Computed values

Ba₂AsVO₆ (Pm), lattice fixed to that of Ba₂SbVO₆ | HSE06 (remark: doubtful: the k-mesh, or the interpolation on it, may be too coarse) | highest spin magnetic moment among all atomic sites 0.519 Bohr magnetons
perovskite potassium magnesium fluoride (Pm3̄m), +3% (001) biaxial strain | PBEsol | energy difference ΔE with respect to the unstrained lattice 9.501 meV/atom | average in-plane stress (σ_xx + σ_yy)/2 (tensile > 0) 3.984 GPa
niobium(V) oxide (Pmm2) | PBEsol | theoretical lowest direct bandgap 2.093 eV; vs measured: Nb2O5 (orthorhombic, Pbam): band gap = 3.5 eV
Cd₃Se₂Te (P3m1), +1% (0001) biaxial strain | bond-order (force field) | softest optical mode frequency at q = 0 (negative if unstable) 46.83 cm-1
Sr₂NbPbO₆ (P4/mmm) | MACE-MPA-0 (machine-learned potential) | V/N 15.4 Å^3/atom
rock-salt SiC (Fm-3m), +2% biaxial strain in the (001) plane | PBEsol | density of states within about 0.2 eV of the Fermi energy 0.153 states/eV per atom | average Fermi velocity 5.085 10⁵ m/s | energy difference ΔE with respect to the unstrained lattice 8.434 meV/atom | average in-plane stress (σ_xx + σ_yy)/2 (tensile > 0) 8.423 GPa
sinoite (disilicon dinitride oxide), -1% [100] uniaxial strain | LDA | V/N 11.8 Å^3/atom; vs measured: unstrained Si2N2O (Cmc21): volume = 11.81 Å³/atom (diffraction)
InGaAlP₃ (P3m1), under biaxial strain of +2% in the (0001) plane, other dimensions fixed | PET-OMAD-S+D3(BJ) (machine-learned potential) | energy difference ΔE with respect to the unstrained lattice 9.606 meV/atom | average in-plane stress (σ_xx + σ_yy)/2 (tensile > 0) 3.471 GPa
Ti₃MoCo₈ (R3m) | SevenNet-l3i5 (machine-learned potential) | Voigt–Reuss–Hill shear modulus 78.20 GPa | Young's modulus E in the Hill approximation 208.9 GPa | C11 325.4 GPa | C12 163.4 GPa | C13 147.7 GPa | C33 335.1 GPa
rock salt cesium fluoride (Fm3̄m), at 4 GPa | r²SCAN+rVV10 | theoretical lowest direct bandgap 5.874 eV
SnReS₂Se₂ (P3m1), -3% (0001) biaxial strain | r²SCAN+D3(BJ) | density of states within about 0.4 eV of the Fermi energy 0.487 states/eV per atom | energy difference ΔE with respect to the unstrained lattice 27.38 meV/atom | average in-plane stress (σ_xx + σ_yy)/2 (tensile > 0) -6.591 GPa
Ta₃SnO₆ (P6₃/mcm) | MACE-MPA-0 (machine-learned potential) | softest optical mode frequency at q = 0 (negative if unstable) -42.09 cm-1
gallium selenide (C2/m) | optB88-vdW | softest optical mode frequency at q = 0 (negative if unstable) 102.5 cm-1
InTe (I4/mcm), +2% biaxial strain in the (001) plane | LDA | V/N 30.5 Å^3/atom; vs measured: unstrained InTe (Fm-3m): volume = 29.22 Å³/atom (diffraction)
Sn2CGe (P-4m2) | LDA (remark: without LO-TO splitting) | highest Γ-point phonon frequency 491 cm-1
CoNiGeSi (P21), -1% biaxial strain in the (100) plane | LDA | V/N 11.2 Å^3/atom
B-Ta2O5 (C2/c), +6.75% shear strain between [001] and [010] | HSE06@PBE | theoretical lowest direct bandgap 5.140 eV; vs measured: unstrained Ta2O5 (Amm2): band gap = 4.0 eV (powder, diffuse reflectance)
Cu₂Cd (P6₃/mmc), uniaxial ε_[112̄0] = +2%, ε_⊥ = 0 | PBEsol | average nearest-neighbor distance 2.589 angstrom | shortest Cu–neighbor distance in the first coordination shell 2.458 angstrom | longest center-to-vertex distance in the Cu coordination polyhedron 2.943 angstrom
Be₂RuPt (P4/mmm), at 2 GPa | CHGNet 0.3.0 (machine-learned potential) | V/N 11.0 Å^3/atom
Cd3SeTe2 (Cm), Cm order with 44% unlike pairs | PBE+D3 | energy per atom referenced to the Cm-ordered phase with 39% unlike pairs 3.559 meV/atom
Ba₂AgSb (Fm3̄m), under biaxial strain of +3% in the (001) plane, other dimensions fixed | PBEsol | average nearest-neighbor distance 3.626 angstrom | shortest Sb–neighbor distance in the first coordination shell 3.626 angstrom | longest center-to-vertex distance in the Sb coordination polyhedron 3.626 angstrom
Sb₂STe₂ (Cm) | rev-vdW-DF2 (remark: doubtful: the gap is so narrow that the bands may be crossed or inverted) | theoretical lowest direct bandgap 0.295 eV
In₄PAsSb₂ (Cm) | PBE+D3(BJ) (remark: doubtful: it includes the strain energy of another functional's geometry) | ΔH_f -0.06 eV atom⁻¹
Au2AgIn (P3m1) | PBEsol | a-axis length 3.007 angstrom | unit-cell edge length c 9.272 angstrom | density 14.10 g/cm^3 | average nearest-neighbor distance 2.874 angstrom
Cd4P6ICl (C2) | CHGNet 0.3.0 (machine-learned potential) | V/N 24.3 Å^3/atom
ZrTiAs₂Br₂, two-dimensional (2D) nanosheet | r2SCAN | WF 5.12 eV
CsRbZrF₆ (P3m1) | PET-MAD-S 1.6 (machine-learned potential) | V/N 18.5 Å^3/atom
RuTaNbO₆ (C2/m) | LDA (remark: doubtful) | density of states within about 0.4 eV of the Fermi energy 0.404 states/eV per atom
NaBSe₂ (Amm2) | MACE-MPA-0 (machine-learned potential) | Voigt–Reuss–Hill shear modulus 10.75 GPa | Young's modulus E in the Hill approximation 28.29 GPa | max. Γ phonon freq. (computed cell) 763.3 cm-1 | polycrystalline Poisson's ratio ν (Hill average) 0.316 | polycrystalline P-wave velocity 3.575 km/s | v_t (polycrystal) 1.853 km/s
yttrium monotelluride (P6̄m2), under biaxial strain of +2.25% in the (0001) plane, other dimensions fixed | PBE | theoretical energy gap 0.00 eV; vs measured: unstrained YTe (Fm-3m): band gap = 0 eV (a metal, no gap)
MoNbN₂ (P6̄m2) | PBEsol | density of states within about 0.2 eV of the Fermi energy 0.441 states/eV per atom | average Fermi velocity 4.043 10⁵ m/s
Mg₂Bi (P6/mmm) | PBE (remark: doubtful) | density of states within about 0.2 eV of the Fermi energy 0.543 states/eV per atom